Computed values

Crystal; Space group; System; Theory; Remark; Result; experiment
LaY2S4; No. 63; -; r²SCAN; -; enthalpy of formation -2.45 eV atom⁻¹; -
Pt5Cd3; No. 65; B interstitial defect; r²SCAN; -; "B–host binding energy for a single guest atom 1.28 eV; volume change on inserting one B atom 10.2 Å³; M_tot(host cell + one B atom) − M_tot(host cell) 0.00 μB"; -
V2O4(SeO3); No. 19; -; r²SCAN; -; volume 16.5 Å3/atom; -
LaPaO4; P4/mmm; -; r²SCAN; -; enthalpy of formation -3.96 eV atom⁻¹; -
Sr3Al2Ge3O12(1 1 0); No. 230; -; r²SCAN; -; surface formation energy 1.13 J/m2; -
LaTaO4; No. 36; -; r²SCAN; -; "D_calc 7.76 g/cm³; energy above the lowest-energy combination of other phases -49 meV per atom; cohesive energy Ec 7.39 eV atom⁻¹"; -
Ta3Tl2C2; P63/mmc; -; r²SCAN; -; enthalpy of formation -0.32 eV atom⁻¹; -
LiHoGe2Te4; No. 55; -; HSE; 4f levels left out; "calculated minimum direct band gap 1.19 eV; calculated band-gap energy (incl. SOC) 1.13 eV"; -
CaTe2O5; No. 14; -; r²SCAN; -; "shear modulus of elasticity 19 GPa; elastic modulus 47 GPa"; -
YSc2Ge6SbTe12(1 3 1); No. 12; -; r²SCAN+rVV10; -; surface formation energy 0.49 J/m2; -
Hf6Sn3C4; R3m; -; r²SCAN; -; net magnetic moment μ 0.00 μ_B/atom; -
NdB6; Pm-3m; -; r²SCAN; -; enthalpy of formation -0.54 eV atom⁻¹; formation enthalpy = -327 kJ/mol (at 298 K)
GdAu15Se16; No. 10; -; HSE; -; calculated E_gap 0.43 eV; -
Zr3Ni5Pd4; C2/m; -; r²SCAN; -; "shear modulus of elasticity 78 GPa; elastic modulus 206 GPa"; -
Cs12Ag5BiCuV5Te24(0 1 2); No. 22; -; r²SCAN+rVV10; -; surface formation energy 0.23 J/m2; -
CdSn2As2(01-18); No. 166; -; r²SCAN+rVV10; -; work function 4.33 eV; -
CsAgZn12Al2; P-62m; -; r²SCAN+rVV10; -; enthalpy of formation 0.01 eV atom⁻¹; -
Sr2Nb2O5N; P4/nbm; -; r²SCAN; -; net magnetic moment μ 0.00 μ_B/atom; -
alpha-SrAl2O4; -; -; r²SCANh; -; "calculated minimum direct band gap 5.89 eV; D_calc 3.59 g/cm³; energy above the lowest-energy combination of other phases -7 meV per atom"; optical gap = 6.5 eV (onset of fundamental absorption in VUV spectra)
B11C3N10; No. 187; -; r²SCAN; -; net magnetic moment μ 0.00 μ_B/atom; -
Ag11Cd6HfSn5MoTe12Se12; No. 1; -; r²SCAN+rVV10; -; "shear modulus of elasticity 9 GPa; elastic modulus 24 GPa"; -
ordered Sc0.8In0.2N; No. 166; -; r²SCAN+rVV10; -; enthalpy of formation -1.79 eV atom⁻¹; -
HfGe(3 1 0); No. 11; -; the study of adsorption in HSE06 (starting from r²SCAN's structures); -; "Ead of H using HSE06 -0.23 eV; Ead of N using HSE06 -0.72 eV; ΔΔE_ads(H − N) from HSE06 hybrid DFT 0.48 eV"; -
CsMn3WSi8O24; No. 3; -; r²SCAN; -; "D_calc 3.51 g/cm³; energy above the lowest-energy combination of other phases 47 meV per atom; cohesive energy Ec 6.04 eV atom⁻¹"; -